Calculated properties

formula	symmetry	lab value	method	volume [Å³/atom]
Ba₅As₂O₂	#46	-	r2SCAN+rVV10	31.7
L12 NbRh₃	-	volume 14.43 Å³/atom (diffraction)	DFT (r2SCAN)	14.4